GGA-PBEsol predicts that double perovskite Sr2AlTaO6 [Fm-3m] (remark: without LO-TO splitting) has a highest-frequency Γ mode without LO–TO splitting of 859 cm⁻¹.
PET-OMat-S (machine-learned potential) gives monoclinic Y4SeS5 [Cm] an incompressibility of 46 GPa.
rMS-RPBEl predicts that tetragonal VTl2F4 [I4/mmm] (biaxial ε_∥ = +1.6%, (001) plane) has a total magnetic moment per atom of 0.43 μ_B/atom.
PET-OMAD-S (machine-learned potential) predicts that orthorhombic YIn2GaN4 [Pmm2] has a lowest ω_opt(Γ) (< 0 if imaginary) of 89.25 cm⁻¹.
SOGGA predicts that orthorhombic YLaSi2 [Pmc21] (lattice parameters set to CaLaSi2 values) has a theoretical band-gap energy of 0.00 eV.
PBEsol+DMFT gives tetragonal SrNiSi [P4/nmm] a highest long-lived on-site d-electron moment in the paramagnetic (PM) phase of 0.060 Bohr magnetons, a maximum instantaneous local moment of a d shell of 0.975 Bohr magnetons and a quasi-particle mass in units of the bare band mass of 1.106.
PBEsol+DMFT predicts that orthorhombic nickel monoboride [Cmcm] has a highest long-lived on-site d-electron moment in the paramagnetic (PM) phase of 0.028 Bohr magnetons, a maximum instantaneous local moment of a d shell of 1.054 Bohr magnetons and a quasi-particle mass in units of the bare band mass of 1.166.
GGA-PBEsol gives tetragonal Rb2CdF4 [I4/mmm] (biaxial ε_∥ = +1.6%, (001) plane) a cell volume per atom of 19.6 A^3/atom.
LDA gives monoclinic NaICl2 [C2/c] a cell volume per atom of 26.3 A^3/atom.
LDA gives β-plumbic oxide (remark: without LO-TO splitting) a highest-frequency Γ mode without LO–TO splitting of 639 cm⁻¹. As measured, PbO2 (P42/mnm) has a highest zone-centre phonon of 653 cm⁻¹ (Raman).
HSE06+D3 predicts that 3R-WS2 [R3m] (+3.6% shear strain between [11-20] and [1-100]) has a lowest ω_opt(Γ) (< 0 if imaginary) of 306.4 cm⁻¹.
GGA-PBEsol predicts that ScInN2 [R-3m] has a lowest ω_opt(Γ) (< 0 if imaginary) of 133.2 cm⁻¹, a ⟨ε_∞⟩ of 9.088, an average lattice thermal conductivity at 300 K of 12.56 W/m·K, a lattice contribution to the thermal conductivity normal to the c axis at 300 K of 13.10 W/m·K, a lattice thermal conductivity parallel to c (300 K) of 11.49 W/m·K and a mean phonon thermal conductivity κ_ph at 300 K, excluding phonon-isotope scattering of 12.57 W/m·K.